Calculated properties

Compound & Symmetry & Case & Theory & Remark & Result & lab value \\
\hline
Ba2S6TiZr & No. 164 & (11-20)-plane biaxial strain: -3.6% & PBEsol & - & unit-cell edge length a 6.581 Å; length of lattice vector c 5.758 Å; crystallographic density D_x 4.528 g/cm3; ⟨d_NN⟩ 2.599 Å; minimum distance from S to its nearest neighbors 2.407 Å; longest S–neighbour distance in the first coordination sphere 2.512 Å & - \\
Ge4NbTi3 & No. 47 & - & PET-OMAD-S (machine-learned potential) & without LO-TO splitting & ω_max(Γ) 320 cm-1 & - \\
O2Ti & No. 152 & - & rigid-ion Morse (force field) & - & Voigt–Reuss–Hill shear modulus 17.76 GPa; VRH-averaged elastic modulus E 49.97 GPa; elastic stiffness c11 119.1 GPa; elastic stiffness c12 63.96 GPa; elastic stiffness c13 80.16 GPa; elastic stiffness c33 120.1 GPa & O2Ti (phase not stated): Young's modulus 280 GPa (typical, dense ceramic); O2Ti (rutile, P42/mnm): shear modulus 113.6 GPa (298 K) \\
In2SeTe & No. 160 & - & PET-OMAD-S+D3(BJ) (machine-learned potential) & - & average volume per atom 29.9 Å^3/atom & - \\
zinc-blende GeSi & No. 216 & P = 4 GPa & HSE06@PBE & - & theoretical smallest valence-to-conduction band gap at the same k-point 3.279 eV & - \\
LaTaO2S2 & R-3m & - & SevenNet-0 (machine-learned potential) & - & average volume per atom 16.7 Å^3/atom & - \\
AsGa3N2PSb & No. 8 & - & PBE & - & DOS near E_F (about ±0.2 eV) 0.131 states/eV per atom & - \\
AlN4Sc2Y & No. 66 & - & PBE & - & harmonic average of the effective mass of holes over crystal directions 0.345 m_e; energy relative to the I4/mmm ordering 25.01 meV/atom & - \\
VSn2S6 & P-3m1 & - & LDA & - & average volume per atom 19.7 Å^3/atom & - \\
CsGaS2-mC16 & No. 15 & (001)-plane biaxial strain: +2.4% & RPBE & - & average volume per atom 37.6 Å^3/atom & unstrained CsGaS2 (C2/c): volume 30.83 Å³/atom (diffraction) \\
BaCaO8W2 & No. 82 & - & PBE0@PBE & - & theoretical bandgap energy 6.85 eV & - \\
NiCuAl2 & P4/mmm & +3% biaxial strain in the (001) plane & PBE & - & out-of-plane strain normal to (001) -3.848 % & - \\
zinc-blende MnN & - & (110)-plane biaxial strain: +1% & r²SCAN & without LO-TO splitting & ω_max(Γ) 561 cm-1 & - \\
Al2As2GaP & No. 156 & uniaxial [0001] strain of -0.5% & PBEsol & - & unit-cell edge length a 3.968 Å; length of lattice vector c 9.650 Å; crystallographic density D_x 3.843 g/cm3; ⟨d_NN⟩ 2.408 Å; minimum distance from Al to its nearest neighbors 2.369 Å; longest Al–neighbour distance in the first coordination sphere 2.451 Å & - \\
CaGe2Pd2 & No. 139 & in the CaCo2Ge2 lattice & PBE & - & DOS near E_F (about ±0.2 eV) 0.569 states/eV per atom & - \\
AsIn2P & No. 156 & - & r²SCAN & - & average volume per atom 27.1 Å^3/atom & - \\
AlGaB2As4 & P-42m & - & MACE-MPA-0 (machine-learned potential) & - & average volume per atom 18.5 Å^3/atom & - \\
HfZr3S8 & Pmmm & - & PBE & - & average volume per atom 20.4 Å^3/atom & - \\
BeCd4Te8Zn3 & No. 6 & biaxially strained by +2% in the (100) plane, cell otherwise fixed & PBE+D3(BJ) & - & theoretical bandgap energy 1.19 eV & - \\
C2HfTa & No. 123 & in the VTaC2 lattice & optB88-vdW & - & elastic stiffness c13 179.5 GPa; elastic stiffness c33 1088 GPa; elastic stiffness c44 224.4 GPa & - \\
HfSnO4 & P-4m2 & - & PBE & - & average volume per atom 11.6 Å^3/atom & - \\
N5Ti3Zr2 & No. 12 & - & r²SCAN & - & unit-cell edge length a 10.31 Å; unit-cell parameter b 3.101 Å; length of lattice vector c 7.621 Å; crystallographic density D_x 6.199 g/cm3; ⟨d_NN⟩ 2.139 Å; lattice parameter β (conventional cell) 119.5 deg & - \\
Co3MoRh3Ti & No. 115 & - & revTPSS & doubtful: it includes the strain energy of another functional's geometry & formation energy from the elements -0.25 eV/atom & - \\
Hf2Zr2C3N & R3m & +1.5% uniaxial strain along [0001] & r²SCAN & - & DOS near E_F (about ±0.2 eV) 0.151 states/eV per atom & - \\
VWO5 & I4mm & - & LDA & - & DOS near E_F (about ±0.2 eV) 0.315 states/eV per atom & - \\
KCuZrS3 & Cmcm & +1% biaxial strain in the (100) plane & LDA & doubtful & m_e* 0.57 m_e & - \\
Au2SnTe4Zn & No. 121 & - & PBE & - & N(E_F) 0.191 states/eV per atom & - \\
Heusler Ag2InLi & - & +2% [111] uniaxial strain, lateral dimensions fixed & WC & - & DOS near E_F (about ±0.2 eV) 0.283 states/eV per atom; Fermi velocity averaged over the Fermi surface 12.20 10⁵ m/s & - \\
O5STi & No. 62 & - & PBEsol & - & unit-cell edge length a 11.11 Å; unit-cell parameter b 5.255 Å; length of lattice vector c 6.588 Å; crystallographic density D_x 2.762 g/cm3; ⟨d_NN⟩ 1.561 Å; minimum distance from O to its nearest neighbors 1.463 Å & a = 10.953, b = 5.152, c = 6.426 Å (298 K, diffraction, on the paper's own axes); O5STi (phase not stated): density 2.96 g/cm³ \\
O4SiSn & No. 216 & - & PBE & doubtful: it includes the strain energy of another functional's geometry & formation energy from the elements -1.81 eV/atom & - \\
hcp Ta & P63/mmc & - & WC & - & average volume per atom 18.2 Å^3/atom & Ta (P-421m): volume 18.41 Å³/atom (diffraction) \\
Hf3La2Na2O10 & No. 139 & P = 2 GPa & PBEsol & - & unit-cell edge length a 3.982 Å; length of lattice vector c 29.81 Å; crystallographic density D_x 7.159 g/cm3; ⟨d_NN⟩ 2.080 Å; mean distance between the Hf site and its first-shell neighbors 2.017 Å & - \\